Computed values

VPbNaO4 (Pnma, #62)
functional: PBE+U
maximum local spin moment: 0.000 μ_B

Cr4AlCuS8 (F-43m, #216), at p = 12 GPa
functional: DFT-PBEsol
maximum local spin moment: 2.624 μ_B
experiment: Cr4AlCuS8 (F-43m) at ambient pressure: ordered moment = 2.2 μB (for Cr, 2 K, powder neutron diffraction)

CrCoCl6, two-dimensional crystal, uniaxial strain ε_xx = +4%, x ∥ shortest lattice vector
functional: DFT (LDA)
maximum local spin moment: 2.691 μ_B

NiO (R-3m, #166), +1.2% biaxial strain parallel to (11-20)
functional: DFT-PBEsol
maximum local spin moment: 1.269 μ_B
strain energy per atom: 2.172 meV per atom
mean in-plane stress σ_∥ (positive = tensile): 3.505 GPa
experiment: unstrained NiO (NaCl type, rhombohedrally distorted, R-3m): ordered moment = 1.8 μB (for Ni)

CoSn2MgO4 (Pm, #6)
functional: HSEsol
maximum local spin moment: 2.386 μ_B

MnCrO4 (P2_1/m, #11), [001] axis strained by +1.6%, remaining dimensions unchanged
functional: DFT-PBEsol
maximum local spin moment: 2.802 μ_B
strain energy per atom: 1.665 meV per atom
σ_uniaxial (tensile > 0): 4.109 GPa

MnInF4 (P-43m, #215)
functional: revPBE
maximum local spin moment: 4.426 μ_B

MnPS3 (C2/m), +3% biaxial strain in the (001) plane, other dimensions held
functional: rev-vdW-DF2
maximum local spin moment: 4.214 μ_B
strain energy per atom: 13.72 meV per atom
mean in-plane stress σ_∥ (positive = tensile): 3.611 GPa
experiment: unstrained MnPS3 (C2/m): ordered moment = 4.43 μB (for Mn, by neutron diffraction)

MnLi2SeO6 (Pnn2, #34)
functional: DFT (r2SCAN)
maximum local spin moment: 2.840 μ_B

V5Fe3CoSb4 (R3m)
functional: DFT-PBE
maximum local spin moment: 0.010 μ_B

BiMnK (P4/nmm, #129)
functional: LAK
maximum local spin moment: 4.341 μ_B
experiment: ordered moment = 4.5 μB (powder, for Mn, 8.5 K, neutron diffraction)

VW2NbS8 (Pmm2)
functional: DFT (LDA)
remark: doubtful
maximum local spin moment: 0.000 μ_B

barium monoferrite (Fe2BaS4), ε_[100] = +2%, uniaxial
functional: DFT (r2SCAN)
maximum local spin moment: 3.248 μ_B
strain energy per atom: 0.755 meV per atom
σ_uniaxial (tensile > 0): 0.563 GPa

Fe2Rb2Si2O7 (P-31m, #162)
functional: DFT (r2SCAN)
maximum local spin moment: 3.670 μ_B

Co5Mn3C2 (P4/mbm, #127)
functional: DFT-PBE
maximum local spin moment: 3.390 μ_B

D019 GaMn3 (P6_3/mmc, #194), fixed Mn3Sn cell
functional: DFT-PBE
maximum local spin moment: 2.867 μ_B
experiment: unstrained GaMn3 (D0_19, P63/mmc): ordered moment = 2.4 μB (for Mn)

Cr8LiO13 (R-3, #148)
functional: DFT (r2SCAN)
maximum local spin moment: 2.830 μ_B

Fe2BiScO6 (R3, #146)
functional: revTPSS
maximum local spin moment: 3.802 μ_B

MoNiPb2O6 (Fm-3m, #225)
functional: DFT-PBEsol
maximum local spin moment: 1.585 μ_B

KNiV2O7 (P2/c)
functional: DFT (r2SCAN)
maximum local spin moment: 0.930 μ_B

VLaLiO4 (P4/nmm, #129), alternating spin-up and spin-down (100) planes
functional: DFT-PBE
maximum local spin moment: 0.535 μ_B
total energy referenced to the ferromagnetically initialised calculation: 10.41 meV per V atom

CrSrB3O7 (Cmme, #67)
functional: PBE+U
maximum local spin moment: 2.950 μ_B

Na8CrO6 (P63cm)
functional: PBE+U
maximum local spin moment: 1.980 μ_B

NiI2 (C2/m, #12), ε_[100] = -2.4%, uniaxial
functional: r²SCANh
maximum local spin moment: 1.527 μ_B
experiment: unstrained NiI2 (C2/m): ordered moment = 1.6 μB (for Ni, 4.2 K)